1. Al3MgO (Pm-3m, #221): r2SCAN+rVV10 volume 15.5 Å³ per atom
2. Ni4PdSc (F-43m, #216), -1.5% uniaxial strain along [110]: SG4 volume 12.4 Å³ per atom
3. Ag4CaPd (F-43m, #216): BLYP volume 21.3 Å³ per atom
4. spinel Al2CdO4: MACE-MPA-0 (machine-learned potential) volume 10.8 Å³ per atom
5. AsScSeZn (R3m, #160): LAK volume 26.8 Å³ per atom
6. RbKAu2Se2 (P-3m1): DFT (LDA) volume 26.6 Å³ per atom
7. VIr2Ni2 (C2/m): hybrid DFT (HSE06) volume 12.3 Å³ per atom
8. TlSe-type TlInTe2 (I4/mcm): PET-OMat-S (machine-learned potential) volume 34.9 Å³ per atom; vs expt.: volume = 32.28 Å³/atom (diffraction)
9. Au9Nb2V (P-3m1, #164): DFT (r2SCAN) volume 17.8 Å³ per atom
10. AsGaSZn (R3m, #160): DFT (r2SCAN) volume 21.3 Å³ per atom
11. HgNaSbSe4 (I-4, #82): hybrid DFT (HSE06) volume 33.8 Å³ per atom
12. Ga2AlP2As (I-4m2), at 1 GPa: GFN1-xTB (tight binding) volume 22.1 Å³ per atom
13. β-SiZr: optPBE-vdW volume 17.9 Å³ per atom; vs expt.: volume = 17.49 Å³/atom (diffraction)
14. Bi2CaO6Sn (R3, #146), at 6 GPa: AM05 volume 14.1 Å³ per atom
15. InN4Sc2Y (P4mm, #99), +2.25% biaxial strain in the (001) plane: MS0 volume 13.0 Å³ per atom
16. Sc2SbBi (P63/mmc), +1% biaxial strain in the (0001) plane: DFT (LDA) volume 25.0 Å³ per atom
17. S3Se2TeZn6 (P3m1, #156): DFT-PBEsol volume 21.6 Å³ per atom
18. GaS (R3m, #160), -1.5% biaxial strain in the (0001) plane: r2SCAN+D4 volume 21.2 Å³ per atom; vs expt.: unstrained GaS (P63/mmc): volume = 21.57 Å³/atom (diffraction)
19. Zr3NiAuCuAl3 (P-6): EAM (force field) volume 17.7 Å³ per atom
20. BaSrCl4 (P4/nmm), 2 + 2 superlattice: DFT (r2SCAN) volume 30.7 Å³ per atom
21. F2H4K2MgZn (I4/mmm, #139): DFT (LDA) volume 11.9 Å³ per atom
22. GeO4Sn (Pmmm, #47), +4.5% uniaxial strain along [100]: hybrid DFT (HSE06) volume 10.8 Å³ per atom
23. ClH4K5 (Immm, #71): DFT-PBEsol volume 24.3 Å³ per atom
24. AlInSSe5Zn3 (R3, #146): DFT (r2SCAN) volume 24.1 Å³ per atom